Calculated properties

Calculations on Mg$_2$BiN in R$\bar{3}$m with SCAN+rVV10 yield an energy of formation of -0.7 eV per atom. With DFT (PBEsol), we obtain for CdSnCl6 in R-3 an energy of formation of -1.0 eV per atom. With RPA@PBEsol, we obtain for D019 MoCo$_3$ (remark: doubtful: it includes the strain energy of another functional's geometry) an energy of formation of 0.0 eV per atom. In experiments on MoCo3 (P63/mmc), the formation enthalpy is -21.2 kJ/mol (298 K, solid-electrolyte emf data). With hybrid DFT (HSE06), we obtain for ordered Hf$_{0.5}$Zr$_{0.5}$Ti$_4$Mn in P$\bar{1}$ an energy of formation of 0.2 eV per atom. Calculations on Ta$_3$AlB$_8$ in P6/mmm with MACE-MPA-0 (machine-learned potential) yield an energy of formation of -0.5 eV per atom. Calculations on Ge$_2$ZnS$_2$Te in P3m1 with PET-OMAD-S (machine-learned potential) yield an energy of formation of -0.3 eV per atom. With DFT (r2SCAN), we obtain for Sc$_2$ZnO$_4$ in R3m an energy of formation of -3.1 eV per atom. Calculations on ordered CdS$_{0.25}$Se$_{0.5}$Te$_{0.25}$ in R3m with hybrid DFT (HSE06) yield an energy of formation of -0.5 eV per atom. With DFT (r2SCAN), we obtain for CuInSb in P4/nmm an energy of formation of 0.1 eV per atom. With DFT (PBEsol), we obtain for TaNbVN$_3$ in Cm an energy of formation of -1.3 eV per atom. With PET-OMAD-S (machine-learned potential), we obtain for Ta$_3$W$_5$ in Pmm2 an energy of formation of 0.0 eV per atom. Calculations on Sc$_2$Sb in P4/nmm with r2SCAN+rVV10 yield an energy of formation of -0.9 eV per atom. With DFT (r2SCAN), we obtain for Ti$_4$SnC$_2$Se in P$\bar{6}$m2 an energy of formation of -1.0 eV per atom. With DFT (r2SCAN), we obtain for Hf$_2$TaIrO$_8$ in Cmm2 an energy of formation of -3.0 eV per atom. With DFT (r2SCAN), we obtain for Rb$_2$TiBrCl$_5$ in I4mm an energy of formation of -2.1 eV per atom. Calculations on MgIn3O in Pm-3m with MACE-MPA-0 (machine-learned potential) yield an energy of formation of -0.3 eV per atom. Calculations on PtNiAl$_2$ in I$\bar{4}$m2 with MS-PBEl yield an energy of formation of -0.8 eV per atom. With DFT (PBEsol), we obtain for NaMgBN$_2$ in I$\bar{4}$m2 an energy of formation of -0.7 eV per atom. With r2SCAN+SOC, we obtain for ordered HfZr$_{0.5}$Ti$_{0.5}$Si in Fmm2 an energy of formation of -0.8 eV per atom. Calculations on Na$_2$AuF in R$\bar{3}$m with vdW-DF2 (remark: doubtful: it relaxed to a cell whose proportions differ from the given one's by over 8%) yield an energy of formation of -1.7 eV per atom. Calculations on ordered Al$_{0.5}$Ga$_{0.5}$As$_{0.25}$Sb$_{0.75}$ in Pmm2 with optB88-vdW yield an energy of formation of -0.2 eV per atom. With DFT (PBEsol), we obtain for Sr$_2$LuFeO$_6$ in Fm$\bar{3}$m (remark: not the ground state) an energy of formation of -2.6 eV per atom. Calculations on orthorhombic CuGeO$_3$ in Pmma with r2SCAN+D3(BJ) (remark: not the ground state) yield an energy of formation of -1.4 eV per atom. With r2SCAN+rVV10, we obtain for LuSc$_3$O$_6$ in R3 an energy of formation of -3.9 eV per atom. Calculations on ScAuTe$_2$ in R$\bar{3}$m with LAK (remark: doubtful: it includes the strain energy of another functional's geometry) yield an energy of formation of -0.9 eV per atom. Calculations on Y$_2$ZrCu$_3$ in P$\bar{3}$m1 with N12 yield an energy of formation of -0.1 eV per atom. Calculations on Nb$_4$SnC$_2$P in P$\bar{6}$m2 with TM yield an energy of formation of -0.8 eV per atom. With rVV10, we obtain for SnTi$_2$Se$_6$ in R$\bar{3}$ an energy of formation of -0.8 eV per atom. With DFT-LDA, we obtain for MgCuAgSiSe$_4$ in I$\bar{4}$ an energy of formation of -0.5 eV per atom. Calculations on ordered Cd$_{0.5}$Hg$_{0.5}$Se in Cm with optB86b-vdW yield an energy of formation of -0.3 eV per atom. With vdW-DF-C09, we obtain for In$_2$Bi$_2$S$_5$ in P$\bar{3}$m1 an energy of formation of -0.6 eV per atom. Calculations on ordered MoSi$_{0.5}$Ge$_{1.5}$ in C2 with DFT (r2SCAN) yield an energy of formation of -0.1 eV per atom.